How well do first-principles methods describe YbOCl (R-3m)?

Lattice constant c
- measured: 27.84 Å (powder, X-ray diffraction)
- measured: 27.78 Å (powder X-ray diffraction)
- calculated, r²SCAN+D3(BJ): 27.38 Å
- calculated, HSE06+D3: 27.91 Å